DFT results

| crystal | space group | system | functional | calculated band gap by DD-RSH-CAM [eV] | experiment |
|---|---|---|---|---|---|
| LiBO2 | #33 | - | DD-RSH-CAM | 12.46 | LiBO2 (P21/c): optical gap 7.56 eV (vacuum-UV transmission cutoff) |
| delafossite CuGaO2 | - | against: water | DD-RSH-CAM | 3.23 | band gap 2.55 eV (powder, optical absorption) |